Calculated properties

We ran TPSS on CsCl-type LiPd in Pm-3m (+1% biaxial strain in the (111) plane) and found that its volume is 13 Å³/atom. As measured, unstrained LiPd (Pm-3m) has a volume of 13.19 Å³/atom (diffraction). When Ge₂P₄RuSn₂ in P1, triclinic is calculated with SG4, the volume is 20 Å³/atom. When the Zr-Ni-Cu compound ZrNi₂Cu₃ in P6/mmm, hexagonal is calculated with DFT-LDA, the volume is 13 Å³/atom. When rock-salt CaO in Fm-3m is calculated with r2SCAN meta-GGA, the volume is 14 Å³/atom. In experiments on it, the volume is 13.92 Å³/atom (300 K, diffraction). When As₄Ga₆PSb in P3m1, trigonal is calculated with HISS, the volume is 23 Å³/atom. When 1T-hafnium disulphide in P3̄m1, trigonal is calculated with rev-vdW-DF2, the volume is 22 Å³/atom. We ran DFT (PBEsol) on the Sc-Pd-Ag compound Sc₃PdAg₂ in P4/mmm, tetragonal and found that its volume is 19 Å³/atom. When Cs2Zn2SnTe4 in C2/m is calculated with r2SCAN meta-GGA, the volume is 36 Å³/atom. We ran MS-B86bl on yttrium tantalum nitride (YTaN₂) in P6₃/mmc, hexagonal and found that its volume is 12 Å³/atom. When AsCTi₂ in R3m, rhombohedral is calculated with r2SCAN meta-GGA, the volume is 13 Å³/atom. We ran MS-B86bl on barium zirconium tin oxide (Ba₂ZrSnO₆) in Fm3̄m, cubic (at 4 GPa) and found that its volume is 14 Å³/atom. We ran DFT (PBEsol) on Rb3BAs2 in C2/c (at 1.5 GPa) and found that its volume is 31 Å³/atom. In the lab, Rb3BAs2 (C2/c) at ambient pressure shows a volume of 34.62 Å³/atom (diffraction).